Q: What does LDA+SOC give for Heusler Co2MnGa [Fm-3m]?
A: The near-Fermi-level density of states (DOS, window half-width ≈ 0.2 eV) is 0.584 states/eV per atom, the maximum local spin moment is 2.591 μB and the magnitude of the largest atomic orbital magnetic moment is 0.019 μB.
When it is measured, the ordered moment is 3 μB (L21, for Mn).

Task: estimate the DFT (PBEsol) result for Ga1 O2 S1 Y1 [P4mm].
Answer: softest optical mode frequency at q = 0 (negative if unstable) 157.5 cm⁻¹, ⟨ε∞⟩ 5.107, mean κ_lat (T = 300 K) 14.71 W/(m K), phonon thermal conductivity κph in the plane normal to c at 300 K 16.39 W/(m K), κL,c(300 K) 11.37 W/(m K) and average κL at 300 K (isotopically pure) 14.78 W/(m K)

Q: What does DFT (PBEsol) give for Cu1 Ni2 Zr1 [I4/mmm]?
A: The near-Fermi-level density of states (DOS, window half-width ≈ 0.2 eV) is 0.409 states/eV per atom, the average band velocity magnitude at EF is 4.459 10⁵ m/s, the G_VRH is 69.31 GPa, the E_VRH is 183.8 GPa, the elastic stiffness c11 is 237.3 GPa and the elastic stiffness c12 is 149.2 GPa.

Task: estimate the LDA+SOC result for 1T-SnSe2 ((0001) plane strained biaxially by +3%, remaining dimensions unchanged).
Answer: calculated energy gap 0.33 eV
Measurements on unstrained SnSe2 (CdI2 type (C6), P-3m1) find a band gap of 1.0 eV (indirect).

Q: What does r²SCAN+D3(BJ) give for Al2 Ga1 V3 Zn6 [C2/m] (at 6 GPa)?
A: The atomic volume is 12.9 Å3/atom.

Q: What does r²SCAN+D3(BJ) give for As3 Cl4 P1 Te4 [P3m1]?
A: The ω_max(Γ) of the simulation cell is 293.9 cm⁻¹ and the ΔE_mix vs. P3m1 TeAsCl and P3m1 TePCl is -2.008 meV per atom.

Q: What does PET-MAD-S 1.6 (machine-learned potential) give for As1 Ca1 F1 Zn1 [P4/nmm]?
A: The softest optical mode frequency at q = 0 (negative if unstable) is 72.70 cm⁻¹, the mean κ_lat (T = 300 K) is 2.916 W/(m K), the phonon thermal conductivity κph in the plane normal to c at 300 K is 3.423 W/(m K), the κL,c(300 K) is 1.901 W/(m K) and the average κL at 300 K (isotopically pure) is 2.932 W/(m K).

Q: What does PET-OMAD-S (machine-learned potential) give for wurtzite ZnO [P63mc] (biaxially strained by +1.6% in the (11-20) plane)?
A: The atomic volume is 12.0 Å3/atom.
When unstrained ZnO (P63mc) is measured, the volume is 11.80 Å³/atom (diffraction).

Q: What does BEEF-vdW give for Al1 Rh2 Zn1 [P4/mmm] (remark: without LO-TO splitting)?
A: The ω_max(Γ) is 331 cm⁻¹.

Q: What does DFT (r2SCAN) give for Ca1 Pb2 S1 Se2 Sr1 Te1 [Pm]?
A: The formation energy is -1.43 eV per atom.

Task: estimate the DFT (r2SCAN) result for Br6 Li2 Rb1 Sb1 [R-3] (biaxially strained by -0.8% in the (0001) plane).
Answer: atomic volume 34.2 Å3/atom

Q: What does MS-B86bl give for B19 TiNi [Pmma]?
A: The near-Fermi-level density of states (DOS, window half-width ≈ 0.2 eV) is 0.937 states/eV per atom and the average band velocity magnitude at EF is 2.842 10⁵ m/s.

Q: What does r²SCAN+D3(BJ) give for Lu4Te3S3 [Pm] (remark: doubtful: it includes the strain energy of another functional's geometry)?
A: The ΔE_mix vs. P21/m Lu2Te3 and P21/m Lu2S3 is 33.76 meV per atom.

Q: What does optB86b-vdW give for Hf1 Pt2 Se5 Te1 [Cm] (remark: doubtful: it includes the strain energy of another functional's geometry)?
A: The formation energy is -0.62 eV per atom.

Q: What does DFT (r2SCAN) give for rock-salt TlBr [Fm-3m]?
A: The ⟨ε∞⟩ is 4.517, the static refractive index n(0) averaged over directions is 2.125 and the birefringence (ne − no) is 0.000.
Experimentally, TlBr (CsCl type, Pm-3m) has an electronic permittivity of 5.41. Experimentally, TlBr (Pm-3m) has a refractive index of 2.35 (at 750 nm).

Task: estimate the GW (G0W0@r²SCAN) result for Ca1 F6 Pb1 [Fm-3m] (at 2 GPa).
Answer: calculated min. direct gap 7.712 eV

Q: What does hybrid DFT (HSE06) give for HfSiO4 [I41/amd] (+2% biaxial strain in the (100) plane)?
A: The calculated min. direct gap is 7.392 eV.

Q: What does PET-MAD-S 1.6 (machine-learned potential) give for BeCdSSe [R3m] (remark: without LO-TO splitting)?
A: The ω_max(Γ) is 529 cm⁻¹.

Task: estimate the DFT (r2SCAN) result for Y2ScInN4 [I4/mmm] (at 6 GPa).
Answer: cell length a 4.703 angstrom, c lattice constant 9.439 angstrom, mass density 6.262 g/cm3, average nearest-neighbor distance 2.305 angstrom, shortest N nearest-neighbour distance 2.226 angstrom and longest N–X distance (X = first-shell neighbor) 2.493 angstrom

Task: estimate the HSEsol result for ε-NiIn [P6/mmm].
Answer: calculated energy gap 0.00 eV

Q: What does DFT (LDA) give for V4Pt [R-3m]?
A: The atomic volume is 12.9 Å3/atom.

Task: estimate the rev-vdW-DF2 result for tetragonal PtS (uniaxial [100] strain of -1.5%).
Answer: softest optical mode frequency at q = 0 (negative if unstable) 103.4 cm⁻¹

Q: What does hybrid DFT (HSE06) give for Rb2SBr4I2 [C2/m] (remark: doubtful)?
A: The CBM effective mass is 0.30 m0.

Task: estimate the hybrid DFT (HSE06) result for Al5 Pt1 Rh4 [P4/mmm] (remark: doubtful: it includes the strain energy of another functional's geometry).
Answer: formation energy -1.29 eV per atom